crystal	symmetry	case	functional	result	lab value
InYSc2O6	#146	-	MACE-MPA-0+D3(BJ) (machine-learned potential)	transverse acoustic velocity v_T in polycrystalline form 3.710 km/s; Debye temperature (elastic) 528.2 K	-
molybdenum (Mo)	-	(001)-oriented film, thickness ≈ 11 Å, W substituted for the outermost Mo	LDA	electronic DOS in a window of about ±0.2 eV centered on the Fermi energy 0.933 states/eV per atom	-
NbHfCN	#160	substitutional Bi on the Nb site (BiNb), substitution level 1/7	PBEsol	substitution energy 6.37 eV	-
Y3Sc5N8	Cmm2	C substituting for N (site 4 of 4), 6.25% C	LDA	lattice constant a 6.481 Å; lattice parameter b 9.230 Å; lattice parameter c 6.515 Å; mean dopant–neighbour distance over the 6 closest atoms 2.335 Å; change in cell volume per atom 0.702 %	-
NiTiSi4	#166	-	LDA	mean atomic volume 14.1 Å3/atom	-
diamond-cubic germanium	#227	-	PET-OMat-S (machine-learned potential)	mean atomic volume 24.0 Å3/atom	volume 22.64 Å³/atom (298 K, diffraction)
HgCd2S2Se	P3m1	-	Stillinger-Weber (force field)	mean atomic volume 25.9 Å3/atom	-
NbReSi	P31m	neutral Re-on-Si antisite (6-fold site), 27-atom cell	PBE	average outward breathing displacement of the defect's nearest neighbours 0.131 Å; largest displacement of a host atom 0.216 Å	-
hafnium zirconate (HfZrO4)	#14	(001)-oriented surface, 5.4-Å-thick slab	revTPSS	ionisation energy 6.73 eV	-
TiZr2HfO8	#65	-	PBEsol	lattice constant a 6.748 Å; lattice parameter b 6.771 Å; lattice parameter c 6.326 Å	-
Ge3As4	#215	-	PBE	bulk modulus B_0 47 GPa	-
zinc-blende GaP	F-43m	(110) surface, 13.5 Å film	PBEsol	γ_surf 0.88 J/m²	surface energy 0.94 J/m² ((110) face, fracture energy, fracture experiments)